We ran PBE on ordered Cs0.2Li0.8Cl [Cmmm, #65] and found that its ΔHf is -1.88 eV atom⁻¹.

We ran r2SCAN+rVV10 on K4AgI3 [Pm-3m, #221] and found that its average volume per atom is 42.5 Å³ per atom.

When La3CrN5 [I4/mcm, #140] is calculated with r²SCAN, the crystal density is 6.74 g/cm^3, the energy above the convex hull of competing phases is -11 meV per atom and the atomization energy per atom is 5.76 eV atom⁻¹.

We ran r²SCAN on Cu2MnFeS4 [P-421m] and found that its ΔHf is -0.61 eV atom⁻¹.

We ran HSE06, with the vacuum from r2SCAN on Ag2CdO4(001) [I4_1/a, #88] (against: water) and found that its ionization potential from the HSE06 hybrid functional is 7.16 eV and its HSE06 electron affinity is 5.01 eV.

Measurements on MnO (Fm-3m) find a volume of 10.99 Å³/atom (diffraction). When MnO [Cmc2_1, #36] is calculated with r2SCAN+U, the average volume per atom is 13.2 Å³ per atom.

When LiNdS2 [Pm, #6] is calculated with PBEsol, the Hubbard-I promotion energy of an f electron into empty conduction states is 5.9 eV.

When ordered K0.5Na0.5BaF3 [Fm-3m, #225] is calculated with HSE06, the calculated Eg (direct) is 7.54 eV.